Simulation summary

Q: What does SevenNet-0 (machine-learned potential) give for AuAg2Sn [P3m1]?
A: The heat of formation is 0.04 eV/atom.

As measured, unstrained InP (sphalerite, F-43m) has a band gap of 1.35 eV (at Γ).
Task: estimate the HSE06@PBE result for zinc-blende InP [F-43m] (+1.5% biaxial strain in the (001) plane, other dimensions held).
Answer: calculated minimum direct energy gap 1.095 eV

When BaSe (Fm-3m) is measured, the smallest direct gap is 3.66 eV (NaCl type, single crystal, 2 K, direct gap at X point).
Task: estimate the GW (G0W0@PBE) result for rock-salt BaSe.
Answer: calculated minimum direct energy gap 3.265 eV

Q: What does PET-OMAD-S (machine-learned potential) give for rhombohedral AlRh [#166]?
A: The ν_VRH is 0.278, the longitudinal wave speed c_L in a polycrystal is 6.257 km/s, the polycrystalline shear wave velocity is 3.469 km/s and the Θ_D (elastic) is 488.1 K.

Experiment gives NbSi2 (P6422) a volume of 14.60 Å³/atom (diffraction).
Q: What does DFT-PBE give for C40 NbSi2 [P6422]?
A: The V/N is 14.8 A^3/atom.

Experimentally, unstrained ZnS (cubic, F-43m) has a hole mobility of 0.001 m²/(V s) (298 K). Experimentally, unstrained ZnS (sphalerite, F-43m) has an electron mobility of 180 cm²/(V s) (298 K).
Q: What does PBEsol on HSE06 bands with spin–orbit coupling give for zinc-blende ZnS [#216] (sheared by +2.25% between the [001] and [110] axes)?
A: The one-third of the trace of the electron mobility tensor at 300 K is 457.1 cm2/V·s and the 300 K hole mobility μ_p, avg. over crystal directions is 63.91 cm2/V·s.

Task: estimate the PBEsol+D3(BJ) result for InAlPAs [Pmm2].
Answer: calculated minimum direct energy gap 1.016 eV

Task: estimate the AM05 result for AuCu3-type In₃Sc [#221] (remark: doubtful).
Answer: electronic DOS in a window of about ±0.2 eV centered on the Fermi energy 0.515 states/eV per atom and mean magnitude of the group velocity on the Fermi surface 5.844 10⁵ m/s

Q: What does PET-MAD-S 1.6+D3(BJ) (machine-learned potential) give for cubic ordered AlSb₀.₂₅P₀.₇₅ [#215]?
A: The κ_l,avg (300 K) is 43.51 W/mK and the orientation-averaged phonon thermal conductivity at 300 K for isotopically pure material is 44.61 W/mK.

Task: estimate the DFT-PBEsol result for CsCl-type AuMg.
Answer: λ 0.371 and mean free path l_e of conduction electrons at 300 K 16.44 nm

Measurements on unstrained LaB6 (CaB6 type, Pm-3m) find a resistivity of 15 μΩ cm.
Task: estimate the DFT-PBEsol result for cubic LaB₆ [#221] (ε_biax = -0.8% in the (001) plane).
Answer: electron-phonon resistivity at 300 K 6.4 μΩ cm

When InSb (F-43m) is measured, the volume is 34.12 Å³/atom (diffraction).
Task: estimate the PET-OMAD-S (machine-learned potential) result for InSb.
Answer: V/N 34.6 A^3/atom

Task: estimate the DFT-r2SCAN result for rutile-type IrO₂.
Answer: electronic DOS in a window of about ±0.2 eV centered on the Fermi energy 0.478 states/eV per atom

Q: What does DFT-HSE06 give for antifluorite K₂S?
A: The calculated band-gap energy is 3.43 eV.

Task: estimate the DFT-r2SCAN result for tetragonal ordered ZnTe₀.₅Se₀.₅ [#115] (remark: doubtful: it includes the strain energy of another functional's geometry).
Answer: mixing enthalpy with respect to F4̄3m ZnSe and F4̄3m ZnTe 24.41 meV atom⁻¹

Measurements on unstrained NaCl (Fm-3m) find a band gap of 8.6 eV (298 K).
Q: What does GW (G0W0@PBE) give for rock-salt NaCl [Fm-3m] (-1.6% uniaxial strain along [110])?
A: The calculated band-gap energy is 8.05 eV.

Q: What does PET-OMAD-S (machine-learned potential) give for tetragonal CSiGe₂ [#115] (remark: without LO-TO splitting)?
A: The maximum zone-center phonon frequency (no LO-TO splitting) is 588 cm-1.

Task: estimate the DFT (LDA) result for ScGaN2 [R-3m].
Answer: electron effective mass m* 0.49 m_e

Experimentally, Be (P63/mmc) has a bulk modulus of 115 GPa (polycrystal, grade I-701-H).
Q: What does DFT-PBEsol give for Be [P63/mmc]?
A: The incompressibility is 124 GPa.

Measurements on Sn (I41/amd) at ambient pressure find a volume of 27.05 Å³/atom (diffraction).
Q: What does PW91 give for white tin (Sn) (under an applied pressure of 6 GPa)?
A: The V/N is 26.2 A^3/atom.

Task: estimate the DFT-PBE result for AlBNP [P3m1].
Answer: calculated minimum direct energy gap 1.302 eV

Q: What does DFT-PBEsol give for K3AuO [Pm-3m] (-1.5% biaxial strain in the (001) plane)?
A: The longitudinal wave speed c_L in a polycrystal is 3.217 km/s, the polycrystalline shear wave velocity is 1.824 km/s and the Θ_D (elastic) is 200.4 K.

Task: estimate the DFT-PBEsol result for trigonal Ga₂BP₃ [#156].
Answer: V/N 17.2 A^3/atom

Q: What does DFT-r2SCAN give for CsCl-type AgSc (under an applied pressure of 10 GPa)?
A: The λ is 0.368 and the mean free path l_e of conduction electrons at 300 K is 5.682 nm.

Q: What does r²SCAN+D3(BJ) give for KCl?
A: The hole effective mass (harmonic mean over directions) is 1.667 m_e.

Q: What does PET-OMAD-S (machine-learned potential) give for trigonal ordered ZnS₀.₅Se₀.₅ [#156]?
A: The elastic stiffness constant C44 is 26.05 GPa, the ν_VRH is 0.305, the longitudinal wave speed c_L in a polycrystal is 4.806 km/s, the polycrystalline shear wave velocity is 2.547 km/s and the Θ_D (elastic) is 308.4 K.

Q: What does DFT-PBEsol give for TiSiO4 [I-4m2]?
A: The lowest ω_opt(Γ) (< 0 if imaginary) is 17.66 cm-1.

As measured, InTi2C (P63/mmc) has a resistivity of 20 μΩ cm (300 K).
Task: estimate the DFT-r2SCAN result for hexagonal InTi₂C [#194].
Answer: basal-plane ρ_e-ph at 300 K 8.775 μΩ cm, phonon-limited resistivity along the c axis at 300 K 41.15 μΩ cm, λ 0.136 and mean free path l_e of conduction electrons at 300 K 18.37 nm

In the lab, BaO (Fm-3m) shows a formation enthalpy of -553.5 kJ/mol.
Task: estimate the DFT-PBEsol result for rock-salt BaO.
Answer: heat of formation -2.64 eV/atom

Experiment gives CuTi (amorphous) a Poisson's ratio of 0.36 (293 K). Experiment gives CuTi (amorphous) a Young's modulus of 98.1 GPa.
Q: What does DFT-PBEsol give for orthorhombic CuTi [#62]?
A: The electronic DOS in a window of about ±0.2 eV centered on the Fermi energy is 1.223 states/eV per atom, the Hill shear modulus is 46.61 GPa, the Hill-averaged Young's modulus is 125.3 GPa, the ν_VRH is 0.345, the longitudinal wave speed c_L in a polycrystal is 5.443 km/s and the polycrystalline shear wave velocity is 2.651 km/s.

Measurements on unstrained Bi2O2Se (body-centred tetragonal, I4/mmm) find an electron mass of 0.14 m_e (single crystal, in the basal plane, 10 K, ARPES).
Task: estimate the PW91 result for tetragonal Bi₂O₂Se [#139] (ε_biax = +1.5% in the (001) plane).
Answer: electron effective mass m* 0.16 m_e

Task: estimate the MS2 result for tetragonal Pd₂SrP₂ [#139].
Answer: electronic DOS in a window of about ±0.2 eV centered on the Fermi energy 0.366 states/eV per atom